formula; space group; case; method; remark; result; measured
HgCdBe2Te4; I-4; -; DD-RSH-CAM with spin-orbit coupling; -; calculated band gap 1.99 eV; -
monoclinic Be2Sn3Se3S3Br4; P2/m; (001) slab; r2SCAN; -; surface energy 0.01 J/m2; -
tetragonal Li3Ti5Ir3Pt2Sn5; I-4m2; -; the study of doping limits (r²SCAN+rVV10, against HSE06's band edges); -; "p-type doping limit above the valence-band top 0.31 eV; n-type doping limit below the conduction-band bottom 0.68 eV"; -
cubic KBiO3; Pn-3; -; r²SCAN+rVV10; -; volume 16.6 Å³/atom; -
NASICON-type NaTi2(AsO4)3; -; -; r2SCAN; -; energy of formation -2.10 eV/atom; -
tetragonal Ba2FeTaO6; P4/mmm; (111) slab; r²SCAN+U; -; surface energy 1.29 J/m2; -
triclinic AgAl2F7; P-1; -; r2SCAN; -; energy of formation -3.29 eV/atom; -
tetragonal Ta8Nb8InSe6S; P4mm; -; optB88-vdW; -; energy of formation -0.46 eV/atom; -
triclinic Ag2CuPO4; P1; -; r2SCAN; -; "depth of the self-trapped hole's level 1.29 eV; hole self-trapping energy 0.60 eV"; -
δ1-MoN; -; -; PBEsol; -; "shear modulus 186 GPa; Young's modulus 480 GPa"; MoN (P63mc): shear modulus = 190 GPa (ultrasonic sound velocities)
NbMoSe; P4/nmm; -; rev-vdW-DF2; -; "density 8.10 g/cm³; energy above competing phases 147 meV/atom; states at Fermi level 0.69 per eV per atom"; -
Ba4HfTi3O12; I4mm; -; HSE06; -; calculated band gap with spin-orbit coupling 3.60 eV; -
orthorhombic Ca5YGe3; Imm2; -; PBEsol; -; calculated band gap 0.00 eV; -
langbeinite-type Cs2Mg2W3O12; -; -; HSE06; -; calculated band gap 6.39 eV; -
monoclinic RbKNaGaCl6; P21; -; r2SCAN; -; "electron self-trapping energy 1.28 eV; depth of the self-trapped electron's level 2.88 eV; self-trapping energy of an electron on a metal or metalloid 1.28 eV"; -
orthorhombic PbP2N4; Pna21; Si_P center; the study of a defect (r²SCAN+rVV10, against HSE06's band edges); -; defect's formation energy in mid-gap, under the growth that favours it 1.06 eV; -
monoclinic Cs3BiO; Cm; (20-1) slab; r²SCAN+rVV10; may be polar; surface energy 0.27 J/m2; -
AgCu2VO4; C2/c; (31-2) surface; r2SCAN; -; surface energy 0.54 J/m2; -
Rb2NaInAs2; Ibam; -; r²SCAN+rVV10; -; volume 30.6 Å³/atom; -
epsilon-Cu15Si4; -; -; r2SCAN; -; "shear modulus 63 GPa; Young's modulus 168 GPa"; -
PbBiAlTiO6; P42/m; -; PBEsol; -; net moment 0.00 μB/atom; -
tetragonal CsCuWTe4; I-4; -; HSE06; -; calculated band gap 1.23 eV; -
tetragonal Ti4N3; I4/mmm; (100) slab; r2SCAN; -; surface energy 1.64 J/m2; -
orthorhombic K2B4N5H; Pnma; -; r2SCAN; -; energy of formation -1.00 eV/atom; -
tetragonal MnAs; P4/nmm; -; r2SCAN; -; energy of formation -0.18 eV/atom; MnAs (hexagonal, P63/mmc): formation enthalpy = -57 kJ/mol (298 K)
CaSc8SiS10; P1; interstitial He; r2SCAN; -; binding energy of one added He atom -0.35 eV; -
orthorhombic Fe3AlB4; Pmmm; -; r2SCAN; -; "shear modulus 133 GPa; Young's modulus 325 GPa"; -
K3Gd3O5NH; C2/m; -; HSE06; -; calculated band gap 4.12 eV; -
orthorhombic CsSc9Ir8Pt4Al5Te2; Pmmm; -; r2SCAN; -; "density 9.85 g/cm³; energy above competing phases 46 meV/atom; cohesive energy 5.96 eV/atom; states at Fermi level 0.19 per eV per atom"; -
tetragonal SiTe4O4F20; I-4; -; G0W0 with spin-orbit coupling; -; calculated band gap 8.69 eV; -
monoclinic NaAgGeSeS2; Cc; -; r²SCAN+rVV10; -; bulk modulus 35 GPa; -
triclinic PbBi6O4(PO4)4; P-1; -; a learned potential, harmonic, on a structure that the potential relaxed and DFT didn't; -; "lowest optical phonon at Γ (negative if imaginary) by a learned potential 37 cm⁻¹; highest phonon at Γ without the LO shift by a learned potential 1063 cm⁻¹; lowest phonon among the waves that double the cell (negative if imaginary) by a learned potential 28 cm⁻¹; most imaginary phonon (negative, or 0 if there is none) by a learned potential 0 cm⁻¹; top of the phonon spectrum by a learned potential 1136 cm⁻¹; mean phonon frequency by a learned potential 403 cm⁻¹"; -